| formula | symmetry | system | experiment | method | remark | result |
|---|---|---|---|---|---|---|
| 3R-silver chromite | - | - | - | DFT-PBEsol | without LO-TO splitting | highest-frequency Γ mode without LO–TO splitting 519 1/cm |
| Al1 Ga2 N3 | No. 71 | - | - | DFT (LDA) | - | conduction-band effective mass 0.29 m_e |
| N2 Ti1 Zr1 | No. 166 | - | - | CHGNet 0.3.0 (machine-learned potential) | - | average volume per atom 11 Å^3/atom |
| chalcopyrite copper gallium telluride | - | - | band gap = 1.23 eV (chalcopyrite) | DFT (r2SCAN) | - | calculated Eg 0.8 eV |
| simple cubic arsenic | - | - | - | WC | - | mean magnitude of the group velocity on the Fermi surface 16.82 10⁵ m/s |
| Mo4SSe7 | Pm | -1.2% uniaxial strain along [100] | - | HSE06@PBE | - | calculated minimum direct energy gap 1.453 eV |
| As3 Cr4 Na4 P1 | No. 25 | +2.4% uniaxial strain along [001] | - | DFT-PBE | - | density of electronic states g(E) within roughly 0.4 eV on either side of the Fermi level 0.539 states/eV per atom; spin polarisation in the vicinity of the Fermi level -9.92 %; largest local spin magnetic moment μ_spin 2.269 μ_B |
| Al3 Cu1 | No. 65 | - | - | MACE-MPA-0 (machine-learned potential) | - | ΔEf 0.0 eV per atom |
| Mg3PSb | P3m1 | at 4 GPa | - | DFT-PBEsol | - | lowest q = 0 optical phonon frequency ν_opt (minus sign if imaginary) 122.0 1/cm |
| TaNb2P3 | C2/m | - | - | DFT (r2SCAN) | - | ΔEf -0.7 eV per atom |
| CrMoN2 | P4/mmm | - | - | DFT (LDA) | doubtful: it includes the strain energy of another functional's geometry | ΔEf -0.5 eV per atom |
| wurtzite zinc telluride | - | - | volume = 27.59 Å³/atom (diffraction) | SevenNet-0 (machine-learned potential) | - | average volume per atom 30 Å^3/atom |